First-principles data

DFT-r2SCAN gives Ca5Ir [#62] a ρ of 3.19 g/cc, a formation energy ΔE_cp relative to the most competing phases of -7 meV/atom, an atomization energy per atom of 3.16 eV atom⁻¹ and a DOS at E_F of 0.62 per eV per atom.

DFT-r2SCAN gives the (10-17) surface of Sm2Co5Ga2 [R-3m] a surface energy γ of 1.60 J m⁻².

RPBE gives a (0 1 0)-oriented CuBeGaSe3 surface [#8] a DFT (RPBE) adsorption energy for H* of 0.60 eV.

DFT-r2SCAN predicts that MnFe6Ga6 [#71] has a V/N of 13.7 Å³ per atom.

DFT-PBEsol predicts that Sc7Ga2Te2 [#44] has an incompressibility of 75 GPa.

DFT-r2SCAN predicts that a (1 1 1)-oriented FeIr5 surface [#65] has an electron work function of 4.92 eV.

DFT-r2SCAN predicts that a (2 1 1)-oriented CoPd3 surface [#221] has an electron work function of 4.73 eV.

r²SCAN+rVV10 predicts that Cs2MgF4 [#139] has a magnetic moment of 0.00 Bohr magnetons per atom.

DFT-r2SCAN gives CsZn4(BO3)3 [#13] a shear modulus μ of 27 GPa and an E of 72 GPa.

Experiment gives YZn (Pm-3m) a bulk modulus of 64.2 GPa (single crystal, from single-crystal elastic constants). DFT-r2SCAN predicts that CsCl-type YZn has an incompressibility of 66 GPa.

DFT-r2SCAN gives TiCoNi2 [#38] a particle elongation (Gibbs–Wulff construction) of 1, a Wulff shape flatness of 1.04, a mean specific surface energy of the Wulff polyhedron of 2.595 J m⁻², a formation energy E_f of 5 nm NPs of -0.114 eV atom⁻¹ and a Wulff crystal sphericity of 0.96.

DFT-r2SCAN gives Hf3Co2In3 [P-62m] a V/N of 18.6 Å³ per atom.

HSE06 (on a learned potential's structures, which DFT didn't relax again where its forces were small, with any size correction from that potential's own relaxations, and in HSE06's lattice) predicts that inverse trirutile Cr2WO6 (remark: here with no correction for the supercell's size) has an activation energy for oxygen migration by the vacancy mechanism along the most favourable path, calculated with HSE06 of 1.94 eV.

DFT-r2SCAN predicts that Sm2CuGe2O8 [#8] has an incompressibility of 108 GPa.

RPA, on RPBE's structures gives the (001) surface of Sc2NiP [Amm2] (sites: 1) a RPA adsorption energy of H of -0.74 eV.

HSE06 with spin-orbit coupling where it matters, at 300 K predicts that Cu2ZnSiSe3S [#8] has a HSE06 hole DOS mass of 0.72 mₑ.

the study of a defect (r²SCAN+rVV10, against HSE06's band edges) predicts that an interstitial palladium atom in Ag2SnTe2S [#36] has a defect formation energy at mid-gap under the most favorable growth conditions of 1.18 eV and a formation energy of the interstitial with the Fermi level at midgap, referenced to the pure element of 0.14 eV.

r²SCANh predicts that Sr16Y7Bi8NbO48 [P1] has a formation enthalpy of -2.64 eV atom⁻¹.

r²SCAN+rVV10 gives the (001) surface of Y4Te5S [C2/m] a surface energy γ of 0.47 J m⁻².

r²SCAN+rVV10 predicts that Al2TeSe2 [#109] has a shear modulus μ of 20 GPa and an E of 49 GPa.

r²SCAN+rVV10 gives Mn2ZrS6 [#164] a shear modulus μ of 27 GPa and an E of 65 GPa.

DFT-r2SCAN predicts that La4Pd3Zn [#25] has a formation enthalpy of -0.70 eV atom⁻¹.

r²SCAN+rVV10 gives the (11-1) surface of P4O8 [C2/c] a surface energy γ of 0.14 J m⁻².

r²SCAN+rVV10 predicts that an interstitial copper atom in Cd2ZnTe2Se [#36] has a V(host + one Cu atom) − V(host) of 18.7 Å3 and a M_tot(host cell + one Cu atom) − M_tot(host cell) of 0.00 μ_B.

the study of a defect (r²SCAN+rVV10, against HSE06's band edges) gives lead on the arsenic site in alpha-As4S4 a defect formation energy at mid-gap under the most favorable growth conditions of 1.06 eV.

DFT-r2SCAN predicts that ZrTiW4 [F-43m] has a shear modulus μ of 94 GPa and an E of 248 GPa.

r²SCAN+rVV10 gives CdCN2 [I-42d] a magnetic moment of 0.00 Bohr magnetons per atom.

DFT-r2SCAN predicts that a (1 2 0)-oriented ordered Cd0.2Zn0.8S surface [#82] has an E_vac − E_VBM of 6.30 eV.

DFT-HSE06 gives Li2SnSe3 [Cc] a calculated direct band gap of 2.19 eV and a calculated band gap in the presence of spin-orbit coupling of 2.11 eV.

DFT-r2SCAN gives a (1 0 1)-oriented beta-Rh2As surface an electron work function of 4.88 eV.

DFT-HSE06 gives ZnGeTeO6 [#149] a calculated band gap E_g of 3.97 eV.

DFT-r2SCAN gives K2NaFeO3 [Cmce] a formation enthalpy of -1.56 eV atom⁻¹.